Calculated properties

Formula  Symmetry  measured  Method  Remark  Formation enthalpy [eV per atom]
AuAlF6  R-3  -  DFT (PBEsol)  -  -2.07
Ti8Al2BiSb  P-1  -  PET-OMAD-S (machine-learned potential)  -  -0.31
SrAg2GaSn  Imm2  -  PET-OMAD-S (machine-learned potential)  -  -0.36
Ag2CrO2  P-3m1  -  RPA@r2SCAN  -  -1.22
CrCoNi2  P4/mmm  -  MS-PBEl  -  0.06
Ca3WO6  C2/m  Ca3WO6 (P21/c): formation enthalpy -2930 kJ/mol, or -3.04 eV/atom (298 K, thermochemical tables)  DFT (LDA)  doubtful: it includes the strain energy of another functional's geometry  -3.15
Cs2Pb2I3Cl2Br  Amm2  -  PET-OMat-S (machine-learned potential)  -  -1.38
ordered Cd0.2Mg0.8O  I-4m2  -  hybrid DFT (HSE06)  -  -2.33
MgWRu2  P4/mmm  -  DFT (PBEsol)  -  -0.07
Rb4H4TeS3  Cm  -  vdW-DF3-opt2  doubtful: it includes the strain energy of another functional's geometry  -0.67
TiRuRhAl  F-43m  -  MS2  -  -1.02
LaGaSe2  Pm  -  MACE-MPA-0 (machine-learned potential)  -  -1.39
TlInS2-II  R-3m  -  DFT (PBEsol)  -  -0.54
MgZn7S4O4  Cm  -  DFT (PBEsol)  -  -1.19
Nb4Ti3Mo2  P-3m1  -  PET-OMAD-S (machine-learned potential)  -  -0.05
InGa2Al3Se3S3  P31m  -  r2SCAN+D3(BJ)  -  -0.84